crystal & symmetry & system & method & remark & result & experimental value \\
\hline
FeB-type HfSi & #62 & - & DFT-PBE & - & electronic DOS in a window of about ±0.2 eV centered on the Fermi energy 0.215 states/eV per atom & - \\
Ti$_5$Hf$_3$N$_8$ & #10 & +2% biaxial strain in the (001) plane & DFT-PBEsol & - & atomic volume 10.4 Å^3/atom & - \\
layered NiLiO$_2$ & - & - & DFT-PBEsol & - & density of states at the Fermi level 0.556 states/eV per atom; average v$_F$ 1.829 10⁵ m/s; spin polarization P close to the Fermi level 100 %; maximum local spin moment 0.736 μB & - \\
Sr2TiSnO6 & P4/mmm & on the lattice of Ba2TiSnO6 & DFT-PBEsol & doubtful & conduction-band effective mass 0.67 m0 & - \\
Pd$_5$Hf & #216 & - & PET-OMat-S (machine-learned potential) & - & lowest zone-centre optic mode frequency (negative when imaginary) -55.05 1/cm & - \\
Zn$_3$CdO$_4$ & #38 & - & GW (G₀W₀@PBE) & - & theoretical E$_g$ (direct) 1.081 eV & Zn3CdO4 (alloy, P63mc): band gap = 2.46 eV (film, near-band-edge luminescence) \\
GeSSe & #156 & - & DFT (LDA) & - & elastic stiffness c44 11.96 GPa & - \\
Sn$_3$SrBa$_2$O$_9$ & #123 & +3% biaxial strain in the (001) plane & DFT-PBEsol & - & out-of-plane strain normal to (001) -1.546 % & - \\
GeS2O6 & P21/c & - & DFT (r2SCAN) & - & ⟨d⟩ from the S site to its 3 NNs 1.549 Å & - \\
InS & C2/m & +3% biaxial strain in the (010) plane & PBE+D3(BJ) & without LO-TO splitting & highest-frequency Γ mode without LO–TO splitting 273 1/cm & unstrained InS (Pnnm): highest zone-centre phonon = 317.6 cm⁻¹ (single crystal, 300 K, Raman scattering) \\
trigonal Te & #154 & - & r²SCAN+D3(BJ) & without LO-TO splitting & highest-frequency Γ mode without LO–TO splitting 137 1/cm & highest zone-centre phonon = 141.2 cm⁻¹ (powder, Raman) \\
ZnMgAsI & #156 & - & SevenNet-0 (machine-learned potential) & without LO-TO splitting & highest-frequency Γ mode without LO–TO splitting 271 1/cm & - \\
BaFe2TiO6 & R3 & - & DFT-PBEsol & doubtful & hole conductivity effective mass (directional harmonic mean) 1.879 m0 & - \\
SnCuInAg & #6 & -1.2% biaxial strain in the (001) plane & DFT-PBEsol & doubtful & mean in-plane stress σ$_∥$ (positive = tensile) -1.057 GPa & - \\
VNb$_3$O$_8$ & #10 & -4.5% biaxial strain in the (001) plane, other dimensions held & DFT-PBE & - & mean distance to the closest neighbouring atom 1.946 Å; distance from vanadium to the closest atom in its first coordination shell 1.921 Å; maximum distance from V to its first-shell neighbors 1.950 Å & - \\
TiHfPb$_2$O$_6$ & #99 & started as Cm & MACE-MPA-0 (machine-learned potential) & - & atomic volume 14.0 Å^3/atom & - \\